Calculated properties

Tl3Cs2Cl5 [#12], (010) facet, t_film = 6.8 Å by optB88-vdW => valence band maximum below the vacuum level 4.84 eV
ZrNbCo4 [F-43m] by DFT (PBEsol) => lattice constant a 6.718 angstrom, mass per unit volume 9.196 g/cm3, average nearest-neighbor distance 2.510 angstrom, avg. distance from Co to its 6 NNs 2.375 angstrom
Cu2La2O5 [#55], Zn_Cu center, 1 out of 8 by DFT (r2SCAN) => electronic DOS in a window of about ±0.4 eV centered on the Fermi energy 0.226 states/eV per atom
CuPrSb2 [#129], (100) facet, t_film = 4.3 Å by DFT (r2SCAN) => net magnetization 0.64 μB/atom
Sn2AuCo3, slab cut parallel to the (10-10) plane, with a thickness of about 11 Å, orientation given in the ordered crystal's own axes by vdW-DF-cx => work function 4.67 eV
GaIn2P2Sb [#119], (100) facet, t_film = 4.2 Å by hybrid DFT (HSE06) => computed minimum direct energy gap 1.234 eV
AgSbSe3 [C2/m] by PET-OMat-S (machine-learned potential) (remark: without LO-TO splitting) => ω_max(Γ) 262 cm^-1
Ir2NiGe4 [C2/m] by DFT (PBEsol) (remark: without LO-TO splitting) => ω_max(Γ) 285 cm^-1
NbAgO3 [#14] by r²SCANh => computed E_g 2.83 eV; vs lab value: NbAgO3 (phase not stated): band gap = 2.86 eV
Sc2LaNO2 [#164], V_La^{×} center, 54-atom supercell by hybrid DFT (HSE06) => electronic DOS in a window of about ±0.4 eV centered on the Fermi energy 0.188 states/eV per atom
LiN3 [#166], (11-20) facet, t_film = 9.7 Å by DFT (r2SCAN) => valence band maximum below the vacuum level 6.16 eV
CaPdO3 [Cmcm], neutral Ca vacancy, 30-atom cell, from the pure elements by BEEF-vdW (remark: doubtful: it includes the strain energy of another functional's geometry) => defect formation enthalpy ΔH_f 7.71 eV
MgO [#72], Cl_O center (site 2 of 3), 1 out of 24 by hybrid DFT (HSE06) => computed largest spacing between adjacent energy levels near the Fermi level 4.402 eV, computed E_gap (HOMO-LUMO) 0.000 eV; vs lab value: undoped MgO (rock-salt, Fm-3m): band gap = 7.8 eV (approximate)
CdTlF2Br [#99], two-dimensional crystal, 1L nanosheet by hybrid DFT (HSE06) => computed minimum direct energy gap 1.565 eV
delafossite AgInO2 [R-3m], Tl substituting for In, 1 in 7 by DFT (r2SCAN) => lattice constant a 3.304 angstrom, lattice constant c 18.99 angstrom, average distance from the dopant site to its 6 nearest neighbors 2.270 angstrom, relative variation of the volume per atom 1.399 %
SnGa2La5 [#140], V_La^{×} center (6-fold site), relative to the pure elements, supercell of 32 atoms by DFT (PBEsol) => defect formation enthalpy ΔH_f 1.65 eV
Sn2Al2Sr3 [#71], (100) facet, t_film = 4.5 Å by DFT (PBEsol) => electronic DOS in a window of about ±0.2 eV centered on the Fermi energy 1.228 states/eV per atom
TiSe2 [#12], Ta_Ti center, 1 out of 12 by rVV10 => energy of substitution 0.94 eV
Pt3RhBa8 [#166], V_Ba^{×} center (next to 2 Pt and 1 Rh), relative to the pure elements, supercell of 24 atoms by hybrid DFT (HSE06) (remark: doubtful: it includes the strain energy of another functional's geometry) => defect formation enthalpy ΔH_f 2.55 eV
Bi2Sr2Ba2S [#139] by AM05 => average electron effective mass 0.08 m_e
Sn3Ga2Y4Ge [#8] by HSEsol => electronic DOS in a window of about ±0.4 eV centered on the Fermi energy 0.405 states/eV per atom, energy relative to the composition-weighted average of Y2GaGe2 and Y2GaSn2 in their Immm forms 18.46 meV atom⁻¹
HfSe2 [#166], two-dimensional crystal, 1L nanosheet by rVV10 => energy of cleavage 0.35 J/m²
GaIn5Sb6 [#1], V_In^{×} center (site 1 of 3), relative to the pure elements, supercell of 36 atoms by hybrid DFT (HSE06) (remark: doubtful: it includes the strain energy of another functional's geometry) => defect formation enthalpy ΔH_f 3.09 eV
Ga5As3Sb2 [#8], F_i^{×} center, relative to the pure elements, supercell of 30 atoms by SevenNet-0 (machine-learned potential) => defect formation enthalpy ΔH_f -2.07 eV
HgS [P42/mnm], (001) surface, 12.5 Å film by HSEsol+SOC => valence band maximum below the vacuum level 6.24 eV; vs lab value: HgS (phase not stated): ionisation energy = 5.9 eV (photoelectric threshold)
Zr2Hf4CO2 [#12] by DFT (PBEsol) => bulk elastic modulus 178 GPa
Ca4MgTe5 [R-3m], neutral Te vacancy (site 1 of 3), 30-atom cell, from the pure elements by MS2 (remark: doubtful: it includes the strain energy of another functional's geometry) => defect formation enthalpy ΔH_f 4.06 eV
Al2Ga2N3As [#1], S_As center (next to 1 Al and 3 Ga), 1 out of 4 by DFT (PBEsol) => electronic DOS in a window of about ±0.4 eV centered on the Fermi energy 0.104 states/eV per atom
ZnMgO2 [#129], (100) facet, t_film = 9.0 Å by HISS => computed minimum direct energy gap 3.214 eV; vs lab value: ZnMgO2 (alloy, P63mc): band gap = 4.5 eV (film)
Nb2PdSe3S3 [#8] by r²SCAN-L => computed E_g 0.00 eV
YAlGeO5 [Pbam], Mg substituting for Al, 1 in 4 by optPBE-vdW => net spin magnetic moment per cell 1.002 μ_B, maximum atom-resolved spin moment 0.315 μ_B
NbTi5 [#38], (010) facet, t_film = 8.2 Å by r²SCAN+D3(BJ)-ATM (remark: doubtful: it includes the strain energy of another functional's geometry) => surface formation energy 2.20 J/m²